Calculated properties

GGA-PBEsol run on tetragonal BaPd2Sn2 in P4/nmm, wavelength: 532, thickness: 10 finished: chroma C* = 25, solar absorption efficiency of a flat surface = 36 %, luminous transmittance in daylight (10 nm film) = 47 %, spectral bandwidth of optical hyperbolicity = 0.00 eV, reflectivity difference ΔR between polarisations at λ = 532 nm = 1 points
r2SCAN+rVV10 run on cubic Rh2CuSb in Fm-3m (remark: the magnetic order is undecided) finished: largest atom-resolved magnetic moment = 0.10 μB, μ_0M = 0.04 T, absolute spin polarisation at the Fermi level = 27 %, min(E_non-FM) − E_FM = 1 meV per magnetic atom
r2SCAN, of the electrons alone, at long wavelengths run on hexagonal NaLiS in P6_3/mmc finished: birefringence = 0.089, refractive index (RI) = 1.918
r2SCAN+rVV10 run on vacancy-ordered double perovskite Cs2TeCl6 in Fm-3m, gap: HSE06, wavelength: 589, thickness: 500 finished: calculated E_P at the smallest direct gap = 1.58 eV
r2SCAN+rVV10 run on orthorhombic Bi2S3 in Pnma finished: ΔE_f = -0.43 eV per atom [measured: Bi2S3 (bismuthinite, Pnma): formation enthalpy -0.2966 eV/atom]
GGA-PBEsol run on IrTe in P63/mmc, compare: mixture finished: GGA-PBEsol atomic volume = 19.93 Å³ per atom, E_f (PBEsol) = 0.087 eV per atom [measured: volume 18.09 Å³/atom (diffraction)]
r²SCAN run on tetragonal Mn4FeNi in P4/mmm finished: transport spin polarization (negative if minority spins dominate) = -5 %, minimum directional plasma frequency = 1.25 eV, intraband plasma frequency maximised over crystal directions = 4.40 eV, bulk resistivity times mean free path, ρ_0λ = 12.4 10⁻¹⁶ Ω m², resistivity–mean free path product along the most favorable axis = 8.7 10⁻¹⁶ Ω m², worst-axis ρλ product = 73.5 10⁻¹⁶ Ω m²
r²SCAN run on orthorhombic LiPdSb in Cmcm finished: magnetization M = 0.00 μB per atom
r²SCAN run on monoclinic Ba4AlSi3 in Cm finished: largest atom-resolved magnetic moment = 0.04 μB, μ_0M = 0.01 T, absolute spin polarisation at the Fermi level = 2 %
r2SCAN+rVV10 run on tetragonal MgZrN2 in I4_1/amd finished: magnetization M = 0.00 μB per atom
r²SCAN run on hexagonal TiAlB4 in P6/mmm finished: solar absorption efficiency of a flat surface = 47 %, localised surface plasmon Q factor (−ε_1/ε_2) for 555 nm light = 0.00, R at 555 nm = 47 %, luminous transmittance in daylight (10 nm film) = 27 %, reflectivity difference ΔR between polarisations at λ = 555 nm = 5 points, ratio of the two largest principal plasma energies (smaller/larger) = 0.90
HSE run on chalcopyrite LiGaTe2 finished: calculated smallest direct gap = 2.64 eV [measured: band gap 2.41 eV]
HSE run on paraelectric SbSI in Pnma finished: calculated smallest direct gap = 2.31 eV [measured: smallest direct gap 1.88 eV (paraelectric, along c, 298 K, E parallel to c, absorption edge)]
r2SCAN+rVV10 run on K3(PF6)2I in R-3c finished: magnetization M = 0.00 μB per atom
HSE run on Mg2GaSbO6 in R3 finished: calculated smallest direct gap = 4.71 eV, ρ = 5.40 g/cm^3, decomposition energy ΔE_d (compound minus competing phases) = 30 meV per atom
r2SCAN+rVV10 run on orthorhombic Cs2AuCl4 in Cmmm finished: ρ = 4.35 g/cm^3, decomposition energy ΔE_d (compound minus competing phases) = 40 meV per atom, cohesive energy = 3.09 eV per atom
r²SCAN run on LuPd2CdSb2 in R3m finished: volume = 22.5 Å³ per atom
r²SCAN run on Ca2Tl3In in P-3m1 finished: solar absorption efficiency of a flat surface = 25 %, localised surface plasmon Q factor (−ε_1/ε_2) for 250 nm light = 1.19, R at 250 nm = 60 %, luminous transmittance in daylight (10 nm film) = 30 %
r2SCAN+rVV10 run on tetragonal Al4SiS4 in I-4 finished: volume = 21.6 Å³ per atom
r²SCAN run on YZnAsO in P4/nmm finished: ρ = 5.91 g/cm^3, decomposition energy ΔE_d (compound minus competing phases) = -27 meV per atom, cohesive energy = 4.86 eV per atom
r²SCAN run on SrNi12B6 in R-3m finished: modulus of elasticity in shear = 103.6 GPa, Young's modulus = 262 GPa
GW (G₀W₀@r2SCAN) run on Janus SnSeS finished: calculated bandgap energy = 1.81 eV [measured: SnSeS (alloy, P-3m1): band gap 1.59 eV (nanostructure, diffuse reflectance)]
r2SCAN+rVV10 run on antiperovskite Ag3SBr finished: ΔE_f = -0.16 eV per atom
DD-r2SCANH with spin-orbit coupling run on rhombohedral Pb2InSbO6 in R3 finished: DD-r2SCANH minimum direct gap minus fundamental gap = 0.83 eV
r2SCAN+rVV10 run on rhombohedral KSn2Sb2 in R-3m finished: magnetization M = 0.00 μB per atom
HSE run on tetragonal scheelite BiVO4 in I4_1/a finished: calculated smallest direct gap = 3.33 eV, calculated E_gap with SO coupling = 3.05 eV
r2SCAN+rVV10 run on orthorhombic CoSCl in Pmmn finished: maximum eigenvalue of the hole effective-mass tensor = 17.58 mₑ, vertical energy spacing from the valence band edge to the next band below = 0.31 eV, minimum interband spacing to the next-higher band over near-edge electron states = 0.05 eV, minimum energy spacing between the highest and second-highest valence bands near the band edge = 0.17 eV, mean in-plane effective mass of electrons m_e* = 0.38 mₑ
r²SCAN run on monoclinic InTa(PO4)2 in P2_1/c finished: volume = 16.5 Å³ per atom
GGA-PBE run on cubic perovskite CaPdH3 finished: ρ = 4.81 g/cm^3, decomposition energy ΔE_d (compound minus competing phases) = -70 meV per atom, cohesive energy = 3.00 eV per atom, density of states at the Fermi energy = 0.14 per eV per atom
HSE run on hexagonal NaSnSb in P6_3mc finished: calculated smallest direct gap = 0.67 eV
r2SCAN+rVV10 run on orthorhombic TiRhAs in Pnma finished: ρ = 8.43 g/cm^3, decomposition energy ΔE_d (compound minus competing phases) = 30 meV per atom, cohesive energy = 5.58 eV per atom, density of states at the Fermi energy = 0.14 per eV per atom
r²SCAN run on tetragonal Sr2RhTaO6 in I4/m finished: ρ = 7.37 g/cm^3, decomposition energy ΔE_d (compound minus competing phases) = -32 meV per atom, cohesive energy = 6.15 eV per atom